{"compound": "chromium diboride", "space_group": "P63/mmc", "system": "lattice parameters set to WB2 values", "method": "MACE-MPA-0 (machine-learned potential)", "isotropic shear modulus μ (Hill approximation) [GPa]": 117.9, "Young's modulus (Voigt–Reuss–Hill average) [GPa]": 238.3, "elastic stiffness c11 [GPa]": 326.4, "elastic stiffness c12 [GPa]": 41.32, "elastic stiffness c13 [GPa]": -0.76, "elastic stiffness c33 [GPa]": 110.4, "observed": "unstrained CrB2 (P6/mmm): shear modulus 175 GPa (single crystal, 300 K, rectangular parallelepiped resonance), Young's modulus 540 GPa"}
{"compound": "CaTe2", "space_group": "Pa-3", "method": "PET-OMat-S+D3(BJ) (machine-learned potential)", "isotropic shear modulus μ (Hill approximation) [GPa]": 10.04, "Young's modulus (Voigt–Reuss–Hill average) [GPa]": 27.40, "elastic stiffness c11 [GPa]": 51.31, "elastic stiffness c12 [GPa]": 24.89, "elastic stiffness c44 [GPa]": 8.35, "VRH Poisson's ratio": 0.364}